Calculated properties

According to r²SCAN+rVV10, Se$_{2}$Ti (R$\bar{3}$m) ((0001)-plane biaxial strain: +2.4%) (remark: doubtful: the average over energy may be far from the value at the Fermi level itself, and can even change the other way) has a density of states within about 0.2 eV of the Fermi level of 0.182 states/eV per atom.
According to r2SCAN, Mg3Y3RhCuZn (P-62c) (+2.25% shear strain between [1-100] and [11-20]) has a calculated band gap of 0.00 eV.
According to PBEsol, I$_{4}$Li$_{2}$Sn (P1) (P1-ordered, unlike-pair fraction 38%) has an energy relative to the C2/m order of 2.172 meV/atom.
According to r2SCAN, CoFeInTi (F$\bar{4}$3m) (remark: without LO-TO splitting) has a top optical phonon of 258 cm⁻¹.
According to optPBE-vdW, HgTe (F$\bar{4}$3m) has a volume of 37.4 Å³ per atom. Measurements on HgTe (F-43m) find a volume of 33.70 Å³/atom (diffraction).
According to MACE-MPA-0 (machine-learned potential), Ag$_{4}$Sc$_{5}$Sn (P4/mmm) has an elastic constant C44 of 38.63 GPa, a Poisson's ratio (Hill average) of 0.332, a longitudinal speed of sound in a polycrystal of 3.949 km/s, a transverse speed of sound in a polycrystal of 1.983 km/s and an elastic Debye temperature of 240.6 K.
At the r2SCAN level, CdCN2 (R-3m) (+2.4% shear strain between [11-20] and [0001]) shows an energy relative to the unstrained cell of 0.295 meV/atom and a shear stress of 0.243 GPa.
At the HSE06 level, Ag$_{2}$BaMgNb$_{2}$O$_{8}$ (P$\bar{3}$) shows a density of 5.554 g/cm³, a mean distance to the nearest neighbour of 2.002 Å, a lattice constant a of 5.692 Å, a lattice constant c of 7.365 Å and a mean distance from the Nb site to its 4 nearest neighbours of 1.843 Å.
At the PBEsol level, Ca$_{2}$Cu$_{2}$O$_{2}$S$_{2}$Zn (I4/mmm) ((100)-plane biaxial strain: +3%) shows a hole mass (harmonic mean over directions) of 0.700 m_e, an energy relative to the unstrained cell of 11.93 meV/atom and a mean in-plane stress, positive in tension of 4.394 GPa.
At the PBEsol+SOC level, NiO$_{2}$Sr (P4/mmm) shows a net moment of 0.14 μB per atom.
At the r²SCAN+D3(BJ)-ATM level, ordered Hf$_{0.25}$Ti$_{0.75}$O$_{2}$ (Immm) (+1.6% axial strain along [100] at fixed cross-section) shows a calculated band gap of 2.33 eV.
At the HSE06 level, Cl$_{3}$CsLi$_{2}$ (P$\bar{4}$m2) (in the unit cell of CsLi$_{2}$Br$_{3}$) shows a calculated smallest direct gap of 6.118 eV, a shear modulus (Hill average) of 5.90 GPa, a Young's modulus (Hill average) of 14.49 GPa, an elastic constant C11 of 22.02 GPa, an elastic constant C12 of 0.15 GPa and an elastic constant C13 of 4.66 GPa.